trigonal As<sub>6</sub>BGa<sub>5</sub> [P3m1] was studied in PET-OMat-S (machine-learned potential), where its bulk modulus B<sub>0</sub> equals 66 GPa.
monoclinic Ta<sub>2</sub>W<sub>3</sub> [C2/m] was studied in MACE-MPA-0 (machine-learned potential), where its bulk modulus B<sub>0</sub> equals 306 GPa.
trigonal CaO<sub>4</sub>Zn<sub>3</sub> [P3m1] was studied in PBEsol, where its bulk modulus B<sub>0</sub> equals 120 GPa.
Within MACE-MPA-0 (machine-learned potential), AlIn2GaO6 [R3] is found to have a bulk modulus B<sub>0</sub> of 180 GPa.
Within PBE+D3(BJ), trigonal ordered AlSe<sub>0.75</sub>S<sub>0.25</sub> [P3m1] is found to have a bulk modulus B<sub>0</sub> of 32 GPa.
Within r2SCAN, L12 LaPd3 [Pm-3m] is found to have a bulk modulus B<sub>0</sub> of 120 GPa.
Within Stillinger-Weber (force field), rhombohedral S<sub>4</sub>Se<sub>3</sub>Zn<sub>7</sub> [R3m] is found to have a bulk modulus B<sub>0</sub> of 84 GPa.
Within GFN1-xTB (tight binding), monoclinic As<sub>3</sub>Ga<sub>7</sub>P<sub>4</sub> [Cm] is found to have a bulk modulus B<sub>0</sub> of 64 GPa.
pyrite-type PdSe<sub>2</sub> was studied in PBE, where its bulk modulus B<sub>0</sub> equals 84 GPa.
Within MACE-MPA-0 (machine-learned potential), MgZn5O6 [Cm] is found to have a bulk modulus B<sub>0</sub> of 129 GPa.
Within LDA, tetragonal ordered ZnSe<sub>0.25</sub>Te<sub>0.75</sub> [P4mm] is found to have a bulk modulus B<sub>0</sub> of 25 GPa.
Sc2InN3 [P-3m1] was studied in LDA, where its bulk modulus B<sub>0</sub> equals 215 GPa.
Within MACE-MPA-0 (machine-learned potential), HgGeSb2 [R3m] is found to have a bulk modulus B<sub>0</sub> of 41 GPa.
Within rigid-ion Morse (force field), perovskite GeMgO<sub>3</sub> is found to have a bulk modulus B<sub>0</sub> of 219 GPa. When it is measured, the bulk modulus is 229 GPa (perovskite).
monoclinic NaP<sub>4</sub>ScZn<sub>4</sub> [P2/m] was studied in PBEsol, where its bulk modulus B<sub>0</sub> equals 77 GPa.
monoclinic Cs<sub>4</sub>O<sub>4</sub>Sn [C2/c] was studied in MACE-MPA-0 (machine-learned potential), where its bulk modulus B<sub>0</sub> equals 27 GPa.
CdSiMoO6 [P312] was studied in vdW-DF-C09, where its bulk modulus B<sub>0</sub> equals 149 GPa.
Within MACE-MPA-0+D3(BJ) (machine-learned potential), PtSn3S5Se3 [Pm] is found to have a bulk modulus B<sub>0</sub> of 41 GPa.
Within MACE-MPA-0 (machine-learned potential), Sr2HfNbO6 [P4/mmm, no. 123] is found to have a bulk modulus B<sub>0</sub> of 160 GPa.
Within PET-OMat-S (machine-learned potential), monoclinic NbNi<sub>2</sub>Zr [Pm] is found to have a bulk modulus B<sub>0</sub> of 158 GPa.
Within MACE-MPA-0 (machine-learned potential), WMoO4 [Cmmm] (remark: doubtful: it relaxed to a cell whose proportions differ from the given one's by over 8%) is found to have a bulk modulus B<sub>0</sub> of 205 GPa.
Within rev-vdW-DF2, ZnCl2 [R-3m] is found to have a bulk modulus B<sub>0</sub> of 27 GPa. In experiments on ZnCl2 (distorted CdI2 type), the bulk modulus is 45 GPa (high-pressure phase).
hexagonal H<sub>9</sub>ReSr [P6<sub>3</sub>/mmc] was studied in PBE, where its bulk modulus B<sub>0</sub> equals 37 GPa.
monoclinic Ge<sub>2</sub>Pt<sub>3</sub>RuSi<sub>2</sub> [Pm] was studied in MACE-MPA-0 (machine-learned potential), where its bulk modulus B<sub>0</sub> equals 179 GPa.
Within PBEsol, cubic perovskite BaO<sub>3</sub>Sn (on the lattice of PbSnO3) is found to have a bulk modulus B<sub>0</sub> of 172 GPa. As measured, BaO3Sn (cubic perovskite, Pm-3m) has a bulk modulus of 178 GPa (powder, high-pressure x-ray diffraction).
Within MACE-MPA-0 (machine-learned potential), SnSiO4 [P2] is found to have a bulk modulus B<sub>0</sub> of 35 GPa.
Within PBE+D3(BJ), rhombohedral AgCl<sub>2</sub>Li [R-3m] is found to have a bulk modulus B<sub>0</sub> of 41 GPa.
zincblende Si<sub>0.5</sub>Ge<sub>0.5</sub> was studied in LDA, where its bulk modulus B<sub>0</sub> equals 86 GPa.
Within PBEsol, rhombohedral ordered SnS<sub>0.5</sub>Se<sub>0.5</sub> [R-3m] (on the lattice of Pb2SSe) is found to have a bulk modulus B<sub>0</sub> of 41 GPa.
Within PBEsol, wurtzite InSb is found to have a bulk modulus B<sub>0</sub> of 43 GPa. Experimentally, InSb (F-43m) has a bulk modulus of 46.5 GPa (300 K, from single-crystal elastic constants).
Within Stillinger-Weber (force field), Zn4SSe2Te [I-4] is found to have a bulk modulus B<sub>0</sub> of 76 GPa.
trigonal CaHgOSe [P3m1] was studied in MACE-MPA-0 (machine-learned potential), where its bulk modulus B<sub>0</sub> equals 51 GPa.